{"compound": "tetragonal NiCuAl2", "space_group": "P4/mmm, no. 123", "method": "DFT-PBE", "lattice constant a [Å]": 2.924, "lattice constant c [Å]": 5.951, "density [g/cm³]": 5.752, "mean distance to the nearest neighbour [Å]": 2.527, "shortest distance between two atoms [Å]": 2.506}
{"compound": "orthorhombic Pb4SnS3Te2", "space_group": "Fmm2, no. 42", "system": "point defect Sb_S (site 1 of 3), substituted fraction x = 1/9", "method": "DFT (r2SCAN)", "lattice constant a [Å]": 6.212, "lattice constant b [Å]": 6.205, "lattice constant c [Å]": 31.44, "mean distance from the doped site to its 6 nearest neighbours [Å]": 3.132, "change in volume per atom [%]": 2.469}
{"compound": "tetragonal ordered CuIn0.5Ga0.5Se2", "space_group": "I-4, no. 82", "system": "point defect Hg_Ga, substituted fraction x = 1/4", "method": "DFT-PBEsol", "lattice constant a [Å]": 5.660, "lattice constant c [Å]": 11.47, "mean distance from the doped site to its 4 nearest neighbours [Å]": 2.624, "change in volume per atom [%]": 1.196}
{"compound": "rhombohedral ordered Cd0.5Zn0.5Se0.5Te0.5", "space_group": "R3m, no. 160", "system": "point defect Bi_Zn, substituted fraction x = 1/7", "method": "DFT (LDA)", "lattice constant a [Å]": 4.285, "lattice constant c [Å]": 20.99, "mean distance from the doped site to its 4 nearest neighbours [Å]": 2.947, "change in volume per atom [%]": 2.918}
{"compound": "ReCrO6", "space_group": "P4/mmm", "method": "DFT-PBEsol", "remark": "doubtful", "lattice constant a [Å]": 3.677, "lattice constant c [Å]": 7.331, "density [g/cm³]": 5.600, "mean distance to the nearest neighbour [Å]": 1.835, "mean distance from Cr to its 6 nearest neighbours [Å]": 1.838}
{"compound": "monoclinic InGaO3", "space_group": "Cm, no. 8", "system": "point defect N_O (next to 1 Ga and 3 In), doped with 8.33% nitrogen", "method": "DFT-PBE", "lattice constant a [Å]": 13.04, "lattice constant b [Å]": 3.288, "lattice constant c [Å]": 6.215, "mean distance from the doped site to its 4 nearest neighbours [Å]": 2.138, "change in volume per atom [%]": 1.962}
{"compound": "cubic Li2CuSn", "space_group": "F-43m, no. 216", "lab value": "a = 6.279 Å (powder X-ray diffraction)", "method": "DFT (r2SCAN)", "lattice constant a [Å]": 6.251}
{"compound": "Mo2GaC MAX phase", "space_group": "P63/mmc", "system": "Sn substituting for Ga, under +1.2% of biaxial strain in the (0001) plane (on the ordered crystal's own axes), 25% Sn", "method": "DFT-PBEsol", "lattice constant a [Å]": 3.068, "lattice constant c [Å]": 13.12, "mean distance from the doped site to its 12 nearest neighbours [Å]": 2.990, "change in volume per atom [%]": 1.593}
{"compound": "monoclinic Al3InGa2P3As3", "space_group": "Cm, no. 8", "system": "point defect Sn_P (site 1 of 2), substituted fraction x = 1/9", "method": "DFT-PBEsol", "lattice constant a [Å]": 6.969, "lattice constant b [Å]": 11.97, "lattice constant c [Å]": 6.948, "mean distance from the doped site to its 4 nearest neighbours [Å]": 2.614, "change in volume per atom [%]": 2.034}
{"compound": "MoSTe", "space_group": "P3m1", "method": "PBE+D3(BJ)", "lattice constant a [Å]": 3.311, "lattice constant c [Å]": 25.68}
{"compound": "rhombohedral BiSbSTe2", "space_group": "R3m, no. 160", "system": "point defect As_Te (next to 3 Bi and 3 S), (0001)-oriented, in-plane biaxial strain of +1%, 1 of 14 sites doped", "method": "PBE+D3(BJ)", "lattice constant a [Å]": 4.239}
{"compound": "SnGe15", "space_group": "Cm", "system": "P substituting for Ge (site 9 of 15), 1 in 30", "method": "DFT-PBE", "lattice constant a [Å]": 15.21, "lattice constant b [Å]": 4.120, "lattice constant c [Å]": 14.13, "mean distance from the doped site to its 4 nearest neighbours [Å]": 2.457, "change in volume per atom [%]": -0.357}
{"compound": "monoclinic TaNb2N3", "space_group": "Cm, no. 8", "method": "DFT-PBE", "lattice constant a [Å]": 10.72, "lattice constant b [Å]": 2.914, "lattice constant c [Å]": 8.734, "β of the conventional cell [°]": 105.8}
{"compound": "SrHfO3", "space_group": "Pnma", "lab value": "a = 4.069 Å (perovskite, on the paper's own axes)", "method": "DFT (r2SCAN)", "lattice constant a [Å]": 5.798, "lattice constant b [Å]": 8.164, "lattice constant c [Å]": 5.769}
{"compound": "triclinic MgMn4O6", "space_group": "P-1, no. 2", "method": "DFT-PBEsol", "lattice constant a [Å]": 4.962, "lattice constant b [Å]": 5.254, "lattice constant c [Å]": 5.679}
{"compound": "t-tellurium", "lab value": "a = 4.457, c = 5.926 Å (α (γSe type), 298 K), density = 6.24 g/cm³ (hexagonal-rhombohedral, 293 K)", "method": "DFT-PBE", "lattice constant a [Å]": 4.512, "lattice constant c [Å]": 5.959, "density [g/cm³]": 6.051, "mean distance to the nearest neighbour [Å]": 2.892, "mean distance from Te to its 2 nearest neighbours [Å]": 2.892}
{"compound": "cubic Si4GeC3", "space_group": "P-43m, no. 215", "system": "point defect N_C, substituted fraction x = 1/12", "method": "DFT-PBEsol", "lattice constant a [Å]": 4.646, "mean distance from the doped site to its 4 nearest neighbours [Å]": 1.978, "change in volume per atom [%]": -0.547}
{"compound": "baddeleyite-type NbNO", "system": "point defect Cl_O, substituted fraction x = 1/8", "method": "DFT-PBEsol", "lattice constant a [Å]": 5.064, "lattice constant b [Å]": 5.045, "lattice constant c [Å]": 5.249, "mean distance from the doped site to its 3 nearest neighbours [Å]": 2.380, "change in volume per atom [%]": 4.040}
{"compound": "Ti3MoAl8", "space_group": "Imm2", "method": "DFT-PBEsol", "lattice constant a [Å]": 3.901, "lattice constant b [Å]": 3.923, "lattice constant c [Å]": 24.08}
{"compound": "rhombohedral ordered Ga0.5Al1.5O3", "space_group": "R3, no. 146", "system": "point defect Si_Ga, substituted fraction x = 1/4", "method": "DFT (LDA)", "lattice constant a [Å]": 4.793, "lattice constant c [Å]": 13.00, "mean distance from the doped site to its 6 nearest neighbours [Å]": 1.829, "change in volume per atom [%]": 0.430}
{"compound": "Ni2TiO4", "space_group": "Fd-3m", "system": "Al substituting for Ti, 12.5% Al", "method": "DFT-PBEsol", "lattice constant a [Å]": 8.240, "mean distance from the doped site to its 4 nearest neighbours [Å]": 1.809, "change in volume per atom [%]": -0.976}
{"compound": "orthorhombic MgZnGeO4", "space_group": "I2_12_12_1, no. 24", "method": "DFT-PBE", "lattice constant a [Å]": 6.784, "lattice constant b [Å]": 7.136, "lattice constant c [Å]": 7.271}
{"compound": "tetragonal TiNiSi2", "space_group": "P4/mmm, no. 123", "system": "point defect Pd_Ni, substituted fraction x = 1/8", "method": "DFT-PBE", "lattice constant a [Å]": 3.840, "lattice constant c [Å]": 3.538, "mean distance from the doped site to its 12 nearest neighbours [Å]": 2.713, "change in volume per atom [%]": 1.549}
{"compound": "cubic Fe3PdN", "space_group": "Pm-3m, no. 221", "system": "point defect O_N, doped with 12.5% oxygen", "method": "DFT-PBEsol", "lattice constant a [Å]": 3.803, "mean distance from the doped site to its 6 nearest neighbours [Å]": 1.936, "change in volume per atom [%]": 0.294}
{"compound": "gamma-MoC", "space_group": "P-6m2", "system": "Nb substituting for Mo, 1 in 18", "method": "DFT-PBEsol", "lattice constant a [Å]": 2.898, "lattice constant c [Å]": 2.813, "mean distance from the doped site to its 6 nearest neighbours [Å]": 2.219, "change in volume per atom [%]": 0.607}
{"compound": "monoclinic ordered GeSe0.5Te0.5", "space_group": "Cm, no. 8", "system": "point defect Sb_Te, doped with 11.1% antimony", "method": "DFT-PBEsol", "remark": "doubtful: the k-mesh, or the interpolation on it, may be too coarse", "lattice constant a [Å]": 7.170, "lattice constant b [Å]": 4.014, "lattice constant c [Å]": 6.968, "change in volume per atom [%]": -0.682}
{"compound": "chalcopyrite copper gallium selenide", "space_group": "I-42d, no. 122", "system": "point defect Ge_Ga, substituted fraction x = 1/8", "method": "DFT-PBE", "lattice constant a [Å]": 5.695, "lattice constant c [Å]": 11.32, "mean distance from the doped site to its 4 nearest neighbours [Å]": 2.582, "change in volume per atom [%]": 1.062}
{"compound": "tetragonal BaCdSbF", "space_group": "P4/nmm, no. 129", "lab value": "a = 4.579 Å (single crystal, 200 K, single-crystal diffraction)", "method": "DFT-PBE", "lattice constant a [Å]": 4.637, "lattice constant c [Å]": 9.903, "density [g/cm³]": 6.092, "mean distance to the nearest neighbour [Å]": 2.834, "shortest distance between two atoms [Å]": 2.705}
{"compound": "rhombohedral Ga4AlN3P2", "space_group": "R3m, no. 160", "method": "DFT-PBEsol", "lattice constant a [Å]": 3.417, "lattice constant c [Å]": 42.59, "density [g/cm³]": 4.742, "mean distance to the nearest neighbour [Å]": 2.032, "shortest distance between two atoms [Å]": 1.885}
{"compound": "3C-SiC", "space_group": "F-43m", "lab value": "a = 4.358 Å (β), density = 3.2 g/cm³ (β, powder)", "method": "DFT (LDA)", "lattice constant a [Å]": 4.340, "density [g/cm³]": 3.258, "mean distance to the nearest neighbour [Å]": 1.879, "mean distance from Si to its 4 nearest neighbours [Å]": 1.879}
{"compound": "Hf2ZrCN2", "space_group": "I4/mmm", "method": "DFT-PBE", "lattice constant a [Å]": 3.245, "lattice constant c [Å]": 13.86, "density [g/cm³]": 11.11, "mean distance to the nearest neighbour [Å]": 2.281, "shortest distance between two atoms [Å]": 2.266}
{"compound": "monoclinic ordered In0.25Al0.75N", "space_group": "Cm, no. 8", "method": "DFT-PBEsol", "lattice constant a [Å]": 11.78, "lattice constant b [Å]": 3.205, "lattice constant c [Å]": 5.572}